Formula; Symmetry; experiment; Functional; Result
chromium boride Cr3B4; Immm, no. 71; linear thermal expansion coefficient = 11.8 10⁻⁶/K (300 to 1300 K); DFT (r2SCAN); "mean linear thermal expansion at 300 K in the full quasi-harmonic approximation by r2SCAN 6.1 10⁻⁶/K; share of the positive part of the expansion at 300 K that modes with a negative Grüneisen parameter cancel, by r2SCAN 0.00 %"
BN; F-43m, no. 216; linear thermal expansion coefficient = 3.5 10⁻⁶/K (zincblende, 273 to 673 K); DFT (r2SCAN); "mean linear thermal expansion at 300 K in the full quasi-harmonic approximation by r2SCAN 1.8 10⁻⁶/K; share of the positive part of the expansion at 300 K that modes with a negative Grüneisen parameter cancel, by r2SCAN 0.00 %"
intermetallic Ca3YZn4; Amm2, no. 38; -; DFT (r2SCAN); "mean linear thermal expansion at 300 K in the full quasi-harmonic approximation by r2SCAN 19.6 10⁻⁶/K; share of the positive part of the expansion at 300 K that modes with a negative Grüneisen parameter cancel, by r2SCAN 4 %; product of Young's modulus and the square of r2SCAN's mean linear expansion at 300 K 12.0 J/(m³ K²)"
stannite CuGaS4Zn2; -; -; DFT (r2SCAN); "mean linear thermal expansion at 300 K in the full quasi-harmonic approximation by r2SCAN 8.6 10⁻⁶/K; share of the positive part of the expansion at 300 K that modes with a negative Grüneisen parameter cancel, by r2SCAN 3 %"
magnesium zinc telluride MgZn2Te3; Cc, no. 9; -; r²SCAN+rVV10; "mean linear thermal expansion at 300 K in the full quasi-harmonic approximation by r2SCAN 7.2 10⁻⁶/K; share of the positive part of the expansion at 300 K that modes with a negative Grüneisen parameter cancel, by r2SCAN 28 %; adiabatic warming under pressure at 300 K by r2SCAN with dispersion forces 4.73 K/GPa"
manganese gallium selenide MnGa2Se4; I-42m, no. 121; -; DFT (r2SCAN); "mean linear thermal expansion at 300 K in the full quasi-harmonic approximation by r2SCAN 8.1 10⁻⁶/K; share of the positive part of the expansion at 300 K that modes with a negative Grüneisen parameter cancel, by r2SCAN 8 %"
BaFSbZn; P4/nmm, no. 129; -; r²SCAN+rVV10; "mean linear thermal expansion at 300 K in the full quasi-harmonic approximation by r2SCAN 17.0 10⁻⁶/K; share of the positive part of the expansion at 300 K that modes with a negative Grüneisen parameter cancel, by r2SCAN 0.00 %; adiabatic warming under pressure at 300 K by r2SCAN with dispersion forces 8.43 K/GPa"
chalcopyrite CuGaS2; -; linear thermal expansion coefficient = 8.83 10⁻⁶/K (295 K, quoted from Yamamoto et al. 1979); r²SCAN+rVV10; "mean linear thermal expansion at 300 K in the full quasi-harmonic approximation by r2SCAN 8.9 10⁻⁶/K; share of the positive part of the expansion at 300 K that modes with a negative Grüneisen parameter cancel, by r2SCAN 2 %; lowest thermal expansion in any direction at 300 K by r2SCAN 6.4 10⁻⁶/K; highest thermal expansion in any direction at 300 K by r2SCAN 9.7 10⁻⁶/K"
erbium manganese silicide ErMn2Si2; I4/mmm, no. 139; -; DFT (r2SCAN); "mean linear thermal expansion at 300 K in the full quasi-harmonic approximation by r2SCAN 9.6 10⁻⁶/K; share of the positive part of the expansion at 300 K that modes with a negative Grüneisen parameter cancel, by r2SCAN 0.00 %"
lutetium molybdenum oxide LuMoO4; C2/c, no. 15; -; DFT (r2SCAN); "mean linear thermal expansion at 300 K in the full quasi-harmonic approximation by r2SCAN 7.4 10⁻⁶/K; share of the positive part of the expansion at 300 K that modes with a negative Grüneisen parameter cancel, by r2SCAN 0.00 %"
intermetallic CaScPd2; Fm-3m, no. 225; -; DFT (r2SCAN); "mean linear thermal expansion at 300 K in the full quasi-harmonic approximation by r2SCAN 19.8 10⁻⁶/K; share of the positive part of the expansion at 300 K that modes with a negative Grüneisen parameter cancel, by r2SCAN 0.00 %"
intermetallic YCu2; Imma, no. 74; -; DFT (r2SCAN); "mean linear thermal expansion at 300 K in the full quasi-harmonic approximation by r2SCAN 17.7 10⁻⁶/K; share of the positive part of the expansion at 300 K that modes with a negative Grüneisen parameter cancel, by r2SCAN 0.00 %"
magnesium hafnium nitride MgHf3N4; R-3m, no. 166; -; DFT (r2SCAN); "mean linear thermal expansion at 300 K in the full quasi-harmonic approximation by r2SCAN 8.4 10⁻⁶/K; share of the positive part of the expansion at 300 K that modes with a negative Grüneisen parameter cancel, by r2SCAN 0.00 %"
hexagonal Al4C4Si; -; linear thermal expansion coefficient = 7.16 10⁻⁶/K (polycrystal, 295 to 1473 K); DFT (r2SCAN); "mean linear thermal expansion at 300 K in the full quasi-harmonic approximation by r2SCAN 4.8 10⁻⁶/K; share of the positive part of the expansion at 300 K that modes with a negative Grüneisen parameter cancel, by r2SCAN 0.00 %"
Ba3SiO; Pnma; -; DFT (r2SCAN); "mean linear thermal expansion at 300 K in the full quasi-harmonic approximation by r2SCAN 15.0 10⁻⁶/K; share of the positive part of the expansion at 300 K that modes with a negative Grüneisen parameter cancel, by r2SCAN 0.00 %"
hafnium titanium nitride HfTiN; I41md, no. 109; -; DFT (r2SCAN); "mean linear thermal expansion at 300 K in the full quasi-harmonic approximation by r2SCAN 5.3 10⁻⁶/K; share of the positive part of the expansion at 300 K that modes with a negative Grüneisen parameter cancel, by r2SCAN 4 %"